Computed values

- orthorhombic CuTe (Pmmn), non-spin-polarized: DFT-PBE calculated bandgap 0.00 eV
- cubic Ga3OsTb (Pm-3m): DFT-PBE mass density 10.38 g/cm^3, E_hull (compound itself excluded from the hull) -5 meV/atom, density of states at the Fermi energy 0.42 per eV per atom
- orthorhombic Be3CaO4 (Ama2): DFT-r2SCAN heat of formation -2.97 eV atom⁻¹
- hexagonal Ga2Au2ZrGd (P-6m2): DFT-r2SCAN calculated bandgap 0.00 eV
- ScBeSiH (P3m1): r2SCAN+rVV10 average volume per atom 11.4 Å³ per atom
- hexagonal Zn2BeNi2Sc (P6/mmm): DFT-r2SCAN total magnetic moment per atom 0.00 μB per atom
- Cs2NbVBr6 (Pmma): r2SCAN+U+rVV10 mass density 4.75 g/cm^3, E_hull (compound itself excluded from the hull) 30 meV/atom
- triclinic Hf5Sc2O13 (P1): DFT-r2SCAN total magnetic moment per atom 0.00 μB per atom
- tetragonal AlBe4PS4 (I-4): DFT-r2SCAN mass density 2.36 g/cm^3, cohesive energy 4.42 eV atom⁻¹
- cubic ordered LiMg0.5Hg0.5 (F-43m): DFT-r2SCAN mass density 5.43 g/cm^3, cohesive energy 1.63 eV atom⁻¹, density of states at the Fermi energy 0.33 per eV per atom
- trigonal CoF2 (P-3m1): r2SCAN+rVV10 largest site-resolved magnetic moment 2.61 μ_B, μ_0M 0.52 T, energy of the lowest non-ferromagnetic order relative to the ferromagnetic state -18 meV per magnetic atom; vs expt.: CoF2 (rutile, P42/mnm): ordered moment 2.57 μB (powder, for Co, neutron diffraction)
- triclinic La3Ba5As6 (P1), non-spin-polarized: DFT-r2SCAN average volume per atom 32.7 Å³ per atom
- orthorhombic Ga2Co6Se6S3 (F222): DFT-r2SCAN largest site-resolved magnetic moment 2.21 μ_B, μ_0M 0.00 T
- trigonal Th2N2Se (P-3m1): DFT-HSE06 calculated direct gap E_g^dir 2.45 eV
- cubic NaKRbSb (F-43m): r2SCAN+rVV10 average volume per atom 33.6 Å³ per atom
- TiOF (Pmn21): DFT-r2SCAN total magnetic moment per atom 0.33 μB per atom
- DySBr (Pmmn): r2SCAN+rVV10 average volume per atom 28.9 Å³ per atom
- tetragonal Ir2CoFe (P4/mmm): DFT-r2SCAN mass density 15.85 g/cm^3, E_hull (compound itself excluded from the hull) 79 meV/atom, cohesive energy 5.95 eV atom⁻¹, density of states at the Fermi energy 0.60 per eV per atom
- Na3SbS3 (R3m): DFT-PBEsol total magnetic moment per atom 0.00 μB per atom
- hexagonal Bi3SrCs2 (P63/mmc): DFT-PBE average volume per atom 41.8 Å³ per atom
- Y2GeI2 (R-3m): DFT-PBE mass density 4.65 g/cm^3, E_hull (compound itself excluded from the hull) -47 meV/atom, cohesive energy 4.21 eV atom⁻¹
- rhombohedral RbPO3 (R3m): DFT-HSE06 heat of formation -2.32 eV atom⁻¹; vs expt.: RbPO3 (P21/c): formation enthalpy -1237 kJ/mol (298.15 K, National Bureau of Standards evaluation of decomposition pressures)
- orthorhombic PtTbGe2 (Immm): DFT-r2SCAN mass density 10.72 g/cm^3, E_hull (compound itself excluded from the hull) -23 meV/atom, density of states at the Fermi energy 0.26 per eV per atom
- monoclinic Cu2B2S3 (C2/m): DFT-PBE mass density 3.76 g/cm^3, E_hull (compound itself excluded from the hull) 41 meV/atom, cohesive energy 4.37 eV atom⁻¹